With r2SCAN, we obtain for BaPtI6 (C2/c) a modulus of elasticity in shear of 6 GPa and an E of 16 GPa.
Calculations on CuCdF4 (I4/mcm) with r²SCAN+U yield a heat of formation of -2.20 eV atom⁻¹.
Calculations on AuInI4 (P21/m) with HSE06 yield a calculated band gap Eg of 2.70 eV.
Calculations on In3GaN4 (Cm) with HSE06 yield a calculated band gap Eg of 1.06 eV.
Calculations on Li4Fe3GaO8(10-14) surface (R-3m) with r2SCAN yield a surface energy γ of 1.65 J/m^2.
With r2SCAN, we obtain for CdF2 (P4_2/mnm) a heat of formation of -2.45 eV atom⁻¹. In experiments on CdF2 (Fm-3m), the formation enthalpy is -700 kJ/mol, or -2.42 eV/atom (298 K, thermochemical tables).
With HSE06, we obtain for Ba2Si5N8 (Pmn2_1) a calculated band gap Eg of 4.13 eV. Experiment gives it an optical gap of 4.0 eV (reflection spectrum).
With r²SCAN+DMFT at 600 K with a fixed double counting, paramagnetic, we obtain for Cr5B3 (I4/mcm) a PM-state E_gap (DMFT) of 0.0 eV, a DMFT quasiparticle mass enhancement m*/mb of 1.25, a DMFT Sommerfeld coefficient per mole of formula units of 15.5 mJ/(mol K²), a largest DMFT instantaneous on-site magnetic moment (z component) of 1.87 μB and a largest long-time local moment (z component, paramagnetic DMFT) of 0.16 μB. Experiment gives Cr5B3 (I4/mcm) a band gap of 0 eV (metallic, no gap).
Calculations on Y2W2O7 (C2/m) with r²SCAN+U yield a heat of formation of -2.94 eV atom⁻¹.
With r2SCAN, we obtain for Mn2Rh(001) surface (Cmcm) a surface energy γ of 1.97 J/m^2.
With r2SCAN, we obtain for andalusite (Al2SiO5) a volume of 10.7 Å³/atom. Experiment gives it a volume of 10.70 Å³/atom (298 K, diffraction).
Calculations on HfAl4C4 (P-3m1) with r2SCAN yield a modulus of elasticity in shear of 143 GPa and an E of 342 GPa.
With r²SCAN+rVV10, we obtain for SrYSi4N7 (P6_3mc) a modulus of elasticity in shear of 113 GPa and an E of 283 GPa.
Calculations on SrLa2O4(311) surface (Fd-3m) with r2SCAN (remark: perhaps lowered by a distortion) yield a surface energy γ of 0.91 J/m^2.
Calculations on Ti3MoRh (Cmcm) with r2SCAN (remark: the magnetic order is undecided) yield a maximum local moment m_max of 0.36 μB, a saturation magnetization of 0.00 T, a magnitude of the spin polarization at the Fermi level of 0.00 % and an energy by which FM order is favored over the best competing order of -4 meV per magnetic atom.
Calculations on Cs2Ni2RhSe4 (C2/m) with HSE06 yield a calculated band gap Eg of 1.43 eV.
Calculations on K2Na4Be2O5(101) surface (P4_2/mnm) with r2SCAN yield an IP of 3.14 eV.
With r²SCAN+U+rVV10, we obtain for TaO(PO4) (P212121) (no spin) a crystallographic density Dx of 4.92 g/cm³.
Calculations on Ag2GaBS4 (I-4) with r2SCAN yield a volume of 18.8 Å³/atom.
With r2SCAN, we obtain for NaLiV2O6 (C2/c) a heat of formation of -2.52 eV atom⁻¹.
With r²SCAN+rVV10, we obtain for SrMnSnS4 (Fdd2) a volume of 25.0 Å³/atom.
With derived from diffusion Monte Carlo on cohesion (with LDA's fixed nodes) and from the RPA on formation and cohesion (on r²SCAN's orbitals), we obtain for Na6OTe2 (Fm-3m) a RPA underbinding in the cohesive energy of 0.11 eV atom⁻¹.
With r2SCAN, we obtain for kesterite AgCuZnSnSe4(213) surface (remark: may be polar) a surface energy γ of 0.43 J/m^2.
With diffusion Monte Carlo on cohesion (with LDA's fixed nodes), we obtain for TeO3 (R-3c) an E_coh (DMC) of 3.26 eV atom⁻¹.